Simulation summary

## α-rhombohedral B, neutral V_B (7-fold site), supercell of 48 atoms
MS2 results
computed max. energy gap near EF: 0.991 eV
computed occupied-unoccupied gap: 0.000 eV
expt.: undoped B (phase not stated): band gap 1.55 eV (298 K)

## WMoS2Te2 (Cm), Al_Mo, 1 out of 6
r2SCAN+D3(BJ) results
computed max. energy gap near EF: 0.353 eV
computed occupied-unoccupied gap: 0.000 eV

## Ga3AlAs4 (Amm2), Ge substituting for As (next to 4 Ga), 6.25% Ge
PBE+D3(BJ) results
computed max. energy gap near EF: 0.660 eV
computed occupied-unoccupied gap: 0.000 eV
expt.: Ga0.75Al0.25As (alloy, F-43m): band gap 1.81 eV (film, 300 K, direct, reflectivity)

## tetragonal Ru2Si3
PW91 results
computed max. energy gap near EF: 0.367 eV
computed occupied-unoccupied gap: 0.367 eV
expt.: band gap 0.44 eV (tetragonal, high-temperature phase, above 1200 K, high-temperature resistivity)

## MgZnSiO4 (Imma), Cu substituting for Zn, 1 in 4
r2SCAN+rVV10 results
computed max. energy gap near EF: 2.422 eV
computed occupied-unoccupied gap: 0.027 eV

## TaNbO5 (C2/m)
LAK results
computed max. energy gap near EF: 3.433 eV
computed occupied-unoccupied gap: 3.433 eV

## HfZrTi2O8 (P2), neutral Hf-on-Ti antisite (site 1 of 2), 24-atom cell
PBE results
computed max. energy gap near EF: 3.143 eV
computed occupied-unoccupied gap: 3.143 eV

## WMoS2Se2 (Pm)
PBE+D3(BJ) results
computed max. energy gap near EF: 0.724 eV
computed occupied-unoccupied gap: 0.724 eV
expt.: WMoS2Se2 (alloy, P63/mmc): optical gap 1.74 eV (nanostructure, UV-Vis absorbance)

## BN (P-6m2), S_N (site 1 of 2), 1 out of 18
rev-vdW-DF2 results
computed max. energy gap near EF: 3.574 eV
computed occupied-unoccupied gap: 0.000 eV
expt.: undoped BN (P-6m2): optical gap 6.04 eV (deep-UV cryogenic micro-photoluminescence of the exciton)

## MoS2, neutral V_Mo in a sheet, supercell of 36 atoms
HSE06 results
computed max. energy gap near EF: 0.703 eV
computed occupied-unoccupied gap: 0.699 eV

## SnGeBi4Se4Te4, sheet
r²SCAN results
computed max. energy gap near EF: 0.336 eV
computed occupied-unoccupied gap: 0.336 eV

## Ga4AlP5 (Imm2), neutral V_Ga (site 2 of 2), supercell of 30 atoms
HSEsol results
remark: doubtful: the moment doesn't fit the electron count, so bands are partly filled on this k-mesh
computed max. energy gap near EF: 1.359 eV
computed occupied-unoccupied gap: 0.000 eV
total magnetic moment per cell: 2.003 Bohr magnetons
maximum site-projected spin moment: 0.291 Bohr magnetons

## α-LiAlO2 (R-3m), neutral V_O, biaxially strained by -0.75% in the (0001) plane ({111} in cubic notation), cell of 28 atoms
r2SCAN+D4 results
computed max. energy gap near EF: 4.901 eV
computed occupied-unoccupied gap: 4.901 eV

## ScIn3O6 (R3)
r²SCAN results
computed max. energy gap near EF: 2.745 eV
computed occupied-unoccupied gap: 2.745 eV

## Hf3SSe5 (P3m1)
HSEsol results
computed max. energy gap near EF: 0.896 eV
computed occupied-unoccupied gap: 0.896 eV

## diamond cubic Si (Fd-3m)
HSE06 results
computed max. energy gap near EF: 1.178 eV
computed occupied-unoccupied gap: 1.178 eV
expt.: band gap 1.12 eV (cubic, 298 K)

## GeSi5N8 (R-3m), O_N (next to 4 Si), 1 out of 16
r²SCAN results
computed max. energy gap near EF: 2.730 eV
computed occupied-unoccupied gap: 0.000 eV

## zinc-blende GeC (F-43m), neutral Li interstitial, 32-atom cell
mBJ results
remark: doubtful: the moment doesn't fit the electron count, so bands are partly filled on this k-mesh
computed max. energy gap near EF: 2.222 eV
computed occupied-unoccupied gap: 0.000 eV

## SiGe (I-4m2)
SCAN results
computed max. energy gap near EF: 0.677 eV
computed occupied-unoccupied gap: 0.677 eV
expt.: Si0.5Ge0.5 (alloy, amorphous): optical gap 1.43 eV (film, hydrogenated a-Si,Ge:H, about 50 at.% Ge, magnetron sputtered, Tauc plot)

## Ga3Al3As5Sb (P3m1), neutral Al_i, supercell of 36 atoms
PBE results
remark: doubtful
computed max. energy gap near EF: 0.296 eV

## Al7P2As5 (R3m), Hg_Al (site 7 of 7), 1 out of 28
PBE results
remark: doubtful: the moment doesn't fit the electron count, so bands are partly filled on this k-mesh
computed max. energy gap near EF: 0.899 eV
computed occupied-unoccupied gap: 0.000 eV

## B2 KI, Br_I, 1 out of 16
PBE+D4 results
computed max. energy gap near EF: 3.462 eV
computed occupied-unoccupied gap: 3.462 eV
expt.: undoped KI (rocksalt, Fm-3m): band gap 6.2 eV

## InAlSb2 (R3m), neutral Al_In, supercell of 28 atoms
PBE0@PBE results
computed max. energy gap near EF: 1.967 eV
computed occupied-unoccupied gap: 1.967 eV

## MgGe2Br6 (P-3m1), neutral V_Br (site 2 of 3), supercell of 36 atoms
LDA results
remark: doubtful: the moment doesn't fit the electron count, so bands are partly filled on this k-mesh
computed max. energy gap near EF: 1.213 eV
computed occupied-unoccupied gap: 0.000 eV